Calculated properties

r2SCAN run on monoclinic CdMgSe3Zn (Cm, #8) finished: computed energy band gap = 1.9 eV
HSE06 run on monoclinic IrSeSi (P21/c, #14) finished: computed energy band gap = 1.7 eV
HISS run on tetragonal Cs2FO3Sb (I4mm, #107) finished: computed energy band gap = 3.2 eV
PBEsol0 run on beta-molybdenum disilicide (P6222, #180), +3.6% shear strain between [1-100] and [0001] finished: computed energy band gap = 1.2 eV
HSE06 run on monoclinic GeMgO8P2 (C2/m, #12), +1% uniaxial strain along [001] finished: computed energy band gap = 5.5 eV
HSE06 run on orthorhombic Ga3LaPt (Fmm2, #42) finished: computed energy band gap = 0.0 eV
HSE06 run on monoclinic bismuth vanadate (C2/m, #12), on the lattice of InVO4 finished: computed energy band gap = 3.1 eV
HSE06+D3(BJ) run on HfPtS3Te (P3m1) finished: computed energy band gap = 0.5 eV
PBEsol run on AgIrS2 (R-3m) finished: computed energy band gap = 0.8 eV
HSE06 run on cubic ordered Hf0.5Zr0.5Mn2 (F-43m, #216), -1% uniaxial strain along [110] finished: computed energy band gap = 0.0 eV
r2SCAN run on CdGeAs2 (P-4m2) finished: computed energy band gap = 0.0 eV; vs measured: CdGeAs2 (I-42d): band gap 0.57 eV
PBEsol run on rhombohedral As2LaZr (R-3m, #166) finished: computed energy band gap = 0.0 eV
WC run on trigonal Ca3Se2Te (P-3m1, #164) finished: computed energy band gap = 1.5 eV
LDA run on monoclinic Se2Sn7Te5 (C2/m, #12), +4.5% shear strain between [100] and [010] finished: computed energy band gap = 0.0 eV
HSE06 run on trigonal ordered Mg0.5Hg0.5Te (P3m1, #156), at 4 GPa finished: computed energy band gap = 1.3 eV
HSE06 run on 2H-vanadium ditelluride, on the lattice of MoTe2 finished: computed energy band gap = 0.7 eV